Simulation summary

formula	symmetry	system	theory	remark	highest zone-center phonon frequency [cm⁻¹]	lab value
GeSi₇	#6	-2.4% uniaxial strain along [001]	GGA-PBEsol	without LO-TO splitting	504	-
Ba-Cd-Bi compound Ba₃Cd₂Bi₃	#115	-	PET-OMAD-S (machine-learned potential)	without LO-TO splitting	134	-
SSeZn₂	#156	+1.5% biaxial strain in the (0001) plane	GGA-PBEsol	without LO-TO splitting	327	-
ZnSnAs2	P3m1	-	PET-OMat-S (machine-learned potential)	without LO-TO splitting	225	-
copper indium aluminum oxide Cu₂InAlO₄	#44	-	SevenNet-l3i5+D3(BJ) (machine-learned potential)	without LO-TO splitting	750	-
gallium(III) antimonide	-	-1.5% uniaxial strain along [111]	rev-vdW-DF2	without LO-TO splitting	212	unstrained GaSb (zinc blende, F-43m): highest zone-centre phonon = 225.6 cm⁻¹ (Raman scattering)
aluminium orthophosphate	#82	-	GGA-PBEsol	without LO-TO splitting	1093	-
Zr6NiZn	Pm-3	-	PET-OMat-S (machine-learned potential)	without LO-TO splitting	224	-
Si2GeSn	P3m1	+2% biaxial strain in the (0001) plane	r²SCAN	without LO-TO splitting	378	-
delafossite CuO₂Sc	#166	-1.2% uniaxial strain along [0001]	GGA-PBEsol	without LO-TO splitting	708	-
magnesium zinc oxide Mg₂ZnO₃	#164	-	GGA-PBEsol	without LO-TO splitting	615	-
Cr2GeO4F2	Pnma	-	CHGNet 0.3.0 (machine-learned potential)	not the ground state; without LO-TO splitting	722	-
sodium bismuth oxide NaBiO₂	#99	-	PBE+D3(BJ)	without LO-TO splitting	384	-
molybdenum titanium boride MoTiB₂	#109	-	SevenNet-0 (machine-learned potential)	without LO-TO splitting	698	-
Cd3Mg4O7	Imm2	-	SevenNet-0 (machine-learned potential)	without LO-TO splitting	546	-
indium gallium aluminum nitride In₃Ga₂AlN₆	#156	-	PET-OMAD-S (machine-learned potential)	without LO-TO splitting	731	-
potassium cadmium zinc phosphide K₂CdZnP₂	#187	-	GGA-PBEsol	without LO-TO splitting	329	-
AsGaP₂Sb₂	#156	-	PET-MAD-S 1.6 (machine-learned potential)	doubtful: it relaxed to a cell whose proportions differ from the given one's by over 8%; without LO-TO splitting	413	-
hexagonal close-packed aluminium	-	-1% biaxial strain in the (0001) plane	PET-OMat-S (machine-learned potential)	without LO-TO splitting	279	-
SnSi2O6	C2	on the lattice of GeSi2O6	GGA-PBE	without LO-TO splitting	1044	-
AuOTeY	#156	-	MACE-MPA-0 (machine-learned potential)	without LO-TO splitting	336	-
gallium vanadium germanide GaVGe₂	#156	-	PET-OMat-S (machine-learned potential)	without LO-TO splitting	241	-
yttrium orthoniobate	#65	-	MACE-MPA-0 (machine-learned potential)	without LO-TO splitting	742	YNbO4 (M fergusonite (monoclinic), C2/c): highest zone-centre phonon = 832 cm⁻¹ (Raman-active modes only, Raman spectroscopy)
CdI2-type nickel ditelluride	-	+1% biaxial strain in the (0001) plane	PBE+D3(BJ)	without LO-TO splitting	218	-
trigonal tellurium	-	-	PBE+D3	without LO-TO splitting	129	highest zone-centre phonon = 142 cm⁻¹ (crystalline tellurium, Raman scattering)
magnesium tantalum osmium carbide MgTaOs₂C₄	#99	-	PET-OMAD-S (machine-learned potential)	without LO-TO splitting	1213	-
hafnium zirconium selenide HfZrSe₄	#164	+1.5% biaxial strain in the (0001) plane	PBE+D3(BJ)	without LO-TO splitting	250	-
Ni-Cu-Zn compound NiCuZn₂	#47	+1.2% biaxial strain in the (010) plane	PET-OMat-S (machine-learned potential)	without LO-TO splitting	231	-
LiPSe₂	#8	-	r²SCAN	without LO-TO splitting	413	-
S₅SeSn₂Ti	#156	-	MACE-MPA-0+D3(BJ) (machine-learned potential)	without LO-TO splitting	359	-
Er-V compound ErV	#187	-	PET-OMat-S (machine-learned potential)	doubtful: it relaxed to a cell whose proportions differ from the given one's by over 8%; without LO-TO splitting	155	-
Al-Co compound Al₂Co	#139	-	MACE-MPA-0 (machine-learned potential)	without LO-TO splitting	437	-